DFT results

La5Lu3Hf8O28 (lanthanum lutetium hafnium oxide) [R3m]
functional: r²SCANh
volume: 13.5 Å³/atom

Mn5AlTe8 (manganese aluminum telluride) [P3m1]
functional: r²SCAN+rVV10
volume: 26.7 Å³/atom

HfTiNbB6 (hafnium titanium niobium boride) [P-6m2]
functional: DFT (r2SCAN)
volume: 9.2 Å³/atom

RbTl2Al2F9 (rubidium thallium aluminum fluoride) [P4bm]
functional: DFT (r2SCAN)
volume: 14.7 Å³/atom

CsCu3TiS4 (cesium copper titanium sulfide) [P2]
functional: r²SCAN+rVV10
volume: 24.1 Å³/atom

Th-Au-In compound Th2Au2In [P4/mbm]
functional: DFT (r2SCAN)
volume: 25.7 Å³/atom

KFeMoF6 (potassium iron molybdenum fluoride) [Cm]
functional: r²SCAN+U
volume: 15.5 Å³/atom

rubidium lead trichloride (RbPbCl3) [R-3]
functional: r²SCAN+rVV10
volume: 35.3 Å³/atom

L12 TiAl3 [Pm-3m]
functional: DFT (PBE)
volume: 15.8 Å³/atom

CaRe2B2 (calcium rhenium boride) [I4/mmm]
functional: DFT (PBE)
volume: 16.7 Å³/atom

Li2CoAlS4 (lithium cobalt aluminum sulfide) [P2/c]
functional: DFT (r2SCAN)
volume: 15.1 Å³/atom

vanadium hemicarbide (V2C) [Pbcn]
functional: DFT (r2SCAN)
volume: 10.8 Å³/atom
experiment: volume 10.99 Å³/atom (diffraction)

ilmenite cadmium metastannate
functional: r²SCAN+U
volume: 13.0 Å³/atom

perovskite calcium metastannate
functional: r²SCAN+rVV10
volume: 12.3 Å³/atom
experiment: volume 12.42 Å³/atom (diffraction)

titanium(II) selenide (TiSe) [Pm-3m]
functional: DFT (PBE)
volume: 16.4 Å³/atom
experiment: TiSe (P63/mmc): volume 17.06 Å³/atom (diffraction)

Ca3GaAs3 [Cmce]
functional: r²SCAN+rVV10
volume: 24.9 Å³/atom

Mg2BeF6 [P-31m]
functional: r²SCAN0
volume: 9.1 Å³/atom

rhombohedral double perovskite lead scandium tantalum oxide
functional: DFT (PBE)
volume: 13.9 Å³/atom

K3CuC4 (potassium copper carbide) [Ibam]
functional: DFT (r2SCAN)
volume: 23.7 Å³/atom

AgCoCl2 [P-3m1]
functional: r²SCAN+rVV10
volume: 18.2 Å³/atom

Mg2MnAs2 (magnesium manganese arsenide) [Ibam]
functional: DFT (r2SCAN)
volume: 19.6 Å³/atom

MgNaSiAs4P [I-4]
functional: DFT (r2SCAN)
volume: 23.3 Å³/atom

SrPtAl4Si2 [P4/mmm]
functional: DFT (PBE)
volume: 18.9 Å³/atom

FrCaI3 (francium calcium iodide) [P63/mmc]
functional: r²SCAN+rVV10
volume: 45.8 Å³/atom

MnSn2F6 [C2/c]
functional: r²SCAN+U
volume: 22.8 Å³/atom

Ca6MgNiSn [Immm]
functional: DFT (r2SCAN)
volume: 30.9 Å³/atom

AlBa3Se4F [I4/mcm]
functional: DFT (PBE)
volume: 28.9 Å³/atom

Th6ZnGe2 (thorium zinc germanide) [I4/mcm]
functional: DFT (r2SCAN)
volume: 27.7 Å³/atom

AgTcF7 [P1]
functional: r²SCAN+rVV10
volume: 12.3 Å³/atom

Na4PuO5 (sodium plutonium oxide) [I4/m]
functional: DFT (r2SCAN)
volume: 12.8 Å³/atom

Mn3NaAsTe2 [P21/m]
functional: DFT (r2SCAN)
volume: 27.5 Å³/atom

BaIn2 [Imma]
functional: DFT (PBEsol)
volume: 31.2 Å³/atom